DFT results

MoTi2Cd [P4/mmm, no. 123] was studied in DFT-PBEsol, where its cell volume per atom equals 16.8 Å^3/atom.
Sn2Ge3Se5 [Immm, no. 71] (+3% biaxial strain in the (001) plane) was studied in vdW-DF2, where its cell volume per atom equals 29.2 Å^3/atom.
Within PET-OMat-S (machine-learned potential), AuPdV [Pmmm, no. 47] (+2% uniaxial strain along [001]) is found to have a cell volume per atom of 15.4 Å^3/atom.
Within PET-OMat-S (machine-learned potential), WFeB2 [Pnma] (-1% uniaxial strain along [001]) is found to have a cell volume per atom of 9.2 Å^3/atom.
Within optPBE-vdW, In2Se [P-3m1, no. 164] is found to have a cell volume per atom of 30.3 Å^3/atom.
Rh5Hf [Cmmm, no. 65] (-1% biaxial strain in the (001) plane) was studied in PET-OMAD-S (machine-learned potential), where its cell volume per atom equals 14.2 Å^3/atom.
GaSb [I-4m2, no. 119] was studied in PET-MAD-S 1.6 (machine-learned potential), where its cell volume per atom equals 23.4 Å^3/atom.
Within hybrid DFT (HSE06), Hg4CdSeTe4 [Imm2, no. 44] (-2% biaxial strain in the (001) plane) is found to have a cell volume per atom of 33.5 Å^3/atom.
Within DFT-PBEsol, MgPd2 [Pnma] is found to have a cell volume per atom of 15.1 Å^3/atom.
Within DFT (r2SCAN), In3Ag [Pmmn, no. 59] is found to have a cell volume per atom of 23.7 Å^3/atom.
Cu2GeSn3O6 [Cm, no. 8] was studied in MACE-MPA-0 (machine-learned potential), where its cell volume per atom equals 16.5 Å^3/atom.
Within DFT (r2SCAN), ZnNi3S4 [P-43m] is found to have a cell volume per atom of 16.6 Å^3/atom.
Within DFT (r2SCAN), face-centered tetragonal In (+2% uniaxial strain along [001]) is found to have a cell volume per atom of 26.5 Å^3/atom. Measurements on unstrained In (I4/mmm) find a volume of 26.02 Å³/atom (diffraction).
Within PET-OMat-S (machine-learned potential), Ni3In2As [R-3m, no. 166] is found to have a cell volume per atom of 15.1 Å^3/atom.
Pt5NiSnSi2 [I-4m2] was studied in PET-OMat-S (machine-learned potential), where its cell volume per atom equals 16.7 Å^3/atom.
Rh7Sn3 [C2/m] (-3% uniaxial strain along [010]) was studied in DFT-PBEsol, where its cell volume per atom equals 15.2 Å^3/atom.
Within EAM (force field), Mo5Ta2Ti [I4/mmm, no. 139] (-0.8% uniaxial strain along [110]) is found to have a cell volume per atom of 16.3 Å^3/atom.
SnNb2Te6 [C2/m, no. 12] was studied in r2SCAN+D3(BJ), where its cell volume per atom equals 26.7 Å^3/atom.
BaCrO4 [I41/a] (-1.5% uniaxial strain along [100]) was studied in DFT (r2SCAN), where its cell volume per atom equals 15.7 Å^3/atom. When unstrained BaCrO4 (Pnma) is measured, the volume is 15.38 Å³/atom (diffraction).
Within r2SCAN+D4, Au2Lu [P6/mmm, no. 191] (+3.6% uniaxial strain along [0001]) is found to have a cell volume per atom of 20.8 Å^3/atom.
Within MACE-MPA-0 (machine-learned potential), Bi2InLa [P6/mmm, no. 191] is found to have a cell volume per atom of 33.4 Å^3/atom.
Within DFT-PBEsol, Pb3ZnIr4Ca2 [P-4m2, no. 115] is found to have a cell volume per atom of 21.1 Å^3/atom.
Within rev-vdW-DF2, HfCl4 [P2/c, no. 13] (-1% biaxial strain in the (001) plane) is found to have a cell volume per atom of 26.6 Å^3/atom. Experimentally, unstrained HfCl4 (P2/c) has a volume of 27.35 Å³/atom (diffraction).
Within r2SCAN+rVV10, Pd2Cs4Te3Se [Cmc2_1, no. 36] (Cm order with 50% unlike pairs) is found to have a cell volume per atom of 35.8 Å^3/atom.